Computed values

r2SCAN predicts that TiZrPb₂O₆ (Cm) (under biaxial strain of -4.5% in the (010) plane, other dimensions fixed) has a lowest optical phonon at the zone centre (negative if imaginary) of 35.96 cm⁻¹. LDA gives FeB-type TiSi a volume of 14.1 Å³/atom. r2SCAN predicts that HfSc₂N₃ (I4/mmm) (remark: without LO-TO splitting) has a highest zone-center phonon frequency of 591 cm-1. r2SCAN gives InZn₃ (R-3m) a theoretical band gap of 0.00 eV. r2SCAN predicts that SiS₂ (Ibam) has a lowest optical phonon at the zone centre (negative if imaginary) of -61.14 cm⁻¹. LDA predicts that BiTe₂ (C2/m) has a lowest optical phonon at the zone centre (negative if imaginary) of 31.01 cm⁻¹. revM06 gives HgZrS₂ (R-3m) a theoretical smallest direct gap of 1.966 eV. HSE06 predicts that AlGa₆YN₈ (P-42m) has a theoretical smallest direct gap of 3.342 eV. PBEsol gives Y2Se2Te (Immm) a static dielectric constant of 16.6. LDA predicts that hexagonal FeInO₃ (at 3 GPa) (remark: not the ground state; doubtful) has a volume of 10.7 Å³/atom. As measured, FeInO3 (P63/mmc) at ambient pressure has a volume of 11.67 Å³/atom (296 K, diffraction). HSE06 predicts that EuSb₂O₄I (P4/mmm) (remark: doubtful) has a theoretical band gap of 1.44 eV. r2SCAN predicts that BiTlSe₂ (R3m) has a volume of 30.5 Å³/atom.